DFT (LDA) predicts that wurtzite CdS (-1% uniaxial deformation along [0001]) has a ΔE vs. the undeformed cell of 0.532 meV/atom and an axial stress under uniaxial loading (tensile positive) of -0.687 GPa.
PET-OMat-S (machine-learned potential) predicts that SrLaNO in R3m has a B_0 of 97 GPa.
DFT-PBEsol predicts that Cd₃Zn₃S₅Te in P3m1 has a ΔH_f of -0.61 eV atom⁻¹.
DFT (r2SCAN) predicts that calcium tungsten oxide (CaWO₄) in I4₁/a has a mean atomic volume of 13.0 Å³/atom. Measurements on it find a volume of 13.03 Å³/atom (diffraction).
DFT-PBEsol gives orthorhombic MgSiN₂ (biaxially strained by +1.6% in the (001) plane) a min. optical phonon freq. at Γ (imag. as negative) of 214.6 cm-1, a mean electronic dielectric constant ε_∞ of 4.458 and a polarization-averaged long-wavelength refractive index of 2.111.
DFT (LDA) gives SrGa4O7 in C2/c (+1.5% uniaxial strain along [010]) a computed band gap of 2.45 eV.
PET-MAD-S 1.6 (machine-learned potential) gives Ag₂ZnGeSeTe₃ in Cm a B_0 of 47 GPa.
DFT (r2SCAN) predicts that Sr₃Sc₂Ag₂O₅Se₂ in I4/mmm has a mean electronic dielectric constant ε_∞ of 5.281 and a polarization-averaged long-wavelength refractive index of 2.298.
optB88-vdW predicts that intermetallic PdPt₅Sn₂ in I4/mmm has a mean atomic volume of 16.7 Å³/atom.
BLYP gives bismuth gold telluride (BiAuTe₂) in R3̄m a computed min. direct gap of 0.915 eV.
G0W0+BSE gives SnSiO₃ in R3̄ a lowest direct exciton binding energy of 0.465 eV, an E_X (lowest bright state) of 4.386 eV and a real part of the complex refractive index at 589 nm with excitonic effects of 2.069.
DFT-PBEsol gives AlB2Sb3 in P3m1 a mean atomic volume of 21.2 Å³/atom.
DFT-PBEsol predicts that K₂PBr₅ in I4mm has a second-order elastic constant C13 of 9.45 GPa, a second-order elastic constant C33 of 18.84 GPa, a second-order elastic constant C44 of 8.41 GPa, a Poisson's ratio (Voigt–Reuss–Hill average) of 0.266, a speed of sound (longitudinal, polycrystalline) of 2.618 km s⁻¹ and a polycrystalline shear wave velocity of 1.478 km s⁻¹.
MS2 predicts that CdHg3Te3Se in Cm has a computed band gap of 0.00 eV.
PET-OMat-S (machine-learned potential) predicts that TaNi6In in P-6m2 has a mean atomic volume of 12.6 Å³/atom.
r²SCAN+rVV10 predicts that TaGaSeCl₄ in C2 has a min. optical phonon freq. at Γ (imag. as negative) of -26.19 cm-1.
DFT-PBEsol gives intermetallic VPd₅Zn in P4/mmm (remark: without LO-TO splitting) a highest Γ-point phonon frequency of 258 cm-1.
PET-OMat-S (machine-learned potential) predicts that La₂Mn₂O₃Te₂ in I4/mmm (lattice parameters set to La₂Mn₂O₃Se₂ values) (remark: without LO-TO splitting) has a highest Γ-point phonon frequency of 460 cm-1.
SevenNet-0 (machine-learned potential) gives ZnTiF6 in Fm-3m a ΔH_f of -2.98 eV atom⁻¹.
hybrid DFT (HSE06) gives lithium lanthanum aluminum oxide (Li₂LaAlO₄) in I4̄2m a computed min. direct gap of 6.754 eV.
DFT (r2SCAN) predicts that Ca2Au2AsP in P3m1 (remark: doubtful) has a mean atomic volume of 21.6 Å³/atom.
DFT (r2SCAN) gives barium platinum silicide (BaPt₃Si₂) in P6/mmm a ΔH_f of -0.83 eV atom⁻¹.
DFT-PBEsol predicts that Ba₂SrH₃O₃Br₃ in R3 (+2% uniaxial deformation along [112̄0]) has a static dielectric constant ε_0 of 10.1.
HSE06+D3(BJ) predicts that K3Ga3SeS2Te3 in P1 (remark: doubtful) has a computed min. direct gap of 1.054 eV.
DFT-PBEsol predicts that WCu4 in R-3m has a min. optical phonon freq. at Γ (imag. as negative) of 63.87 cm-1.
DFT-PBEsol gives lithium bismuth tungsten oxide (LiBiW₂O₈) in I4̄ (remark: without LO-TO splitting) a highest Γ-point phonon frequency of 896 cm-1.
DFT (r2SCAN) gives intermetallic YScAg in I4mm a lattice parameter a of 3.465 Å, a lattice parameter c of 12.27 Å, a density of 5.449 g/cm3 and a mean distance to the closest neighbouring atom of 2.999 Å.
r²SCAN+SOC gives IrSnTe4 in C2/m (+4.5% uniaxial strain along [001]) a density of states within about 0.2 eV of the Fermi energy of 0.385 states/eV per atom.
DFT-PBEsol gives ScZr₂PdCu₂Al₃ in Amm2 a B_0 of 128 GPa.
hybrid DFT (HSE06) gives Sc4SbS4 in I4/m (on the lattice of Sc4AsS4) a computed band gap of 0.00 eV.
DFT-PBEsol gives ordered In₀.₈Al₀.₂As in I4̄m2 (lattice parameters set to In₄AlP₅ values) a computed band gap of 0.56 eV.
rMS-RPBEl gives ZrRuFeSn in F-43m a ΔH_f of -0.45 eV atom⁻¹.